Simulation summary

* HfSn3Se4S4 in R3m, rhombohedral, m/n superlattice, m = 1, n = 1: MACE-MPA-0 (machine-learned potential) E_f -0.6 eV atom⁻¹
* AgAlSeS in I212121, orthorhombic, m/n superlattice, m = 1, n = 1: PET-OMAD-S (machine-learned potential) highest zone-center phonon frequency of the computed cell 416.8 cm-1
* InGaP2 in Pca21, 2 + 2 superlattice: GGA-PBEsol hole effective mass (harmonic mean over directions) 0.164 m0
* MoSSe, 2D sheet: GGA-PBE (remark: doubtful) electron affinity χ 4.3 eV
* WMoSe2S2 in P3m1, 4 + 4 superlattice: HSE03 calculated band gap Eg 0.9 eV [measured: WMoSe2S2 (alloy, P63/mmc): optical gap = 1.74 eV (nanostructure, UV-Vis absorbance)]
* MgScAu6 in P-6m2, 1 + 1 superlattice: GGA-PBE N(E) within ~0.4 eV of EF 0.413 states/eV per atom
* PtPdSi2 in P21/m, monoclinic: r²SCAN+rVV10 N(E) within ~0.4 eV of EF 0.242 states/eV per atom
* smithsonite (ZnCO3): GGA-PBE average electron effective mass 0.69 m0
* MnCoNi in I4mm, tetragonal: GGA-PBEsol (remark: doubtful) calculated density 9.426 g/cm3, avg. NN distance rNN 2.381 Å, a-axis length 2.419 Å, cell length c 10.39 Å, mean interatomic distance between manganese and its 12 nearest neighbouring atoms 2.413 Å
* AgCuNiIn in P4/mmm, tetragonal, m/n superlattice, m = 1, n = 1: r²SCAN N(E) within ~0.4 eV of EF 0.450 states/eV per atom
* FeWSi2 in Amm2, orthorhombic: RPBE N(E) within ~0.4 eV of EF 0.607 states/eV per atom, near-EF spin polarization -11.30 %, largest on-site spin moment 1.061 μB
* Mg2ZnCdHg2Te6 in Pmn21, orthorhombic, m/n superlattice, m = 2, n = 2: PET-OMAD-S (machine-learned potential) isotropic shear modulus μ (Hill approximation) 12.67 GPa, aggregate Young's modulus Y (VRH) 34.31 GPa, Poisson's ratio (Hill) 0.354, longitudinal wave speed cL in a polycrystal 3.095 km/s, S-wave velocity of the polycrystalline material 1.472 km/s, Debye characteristic temperature from elastic data 153.7 K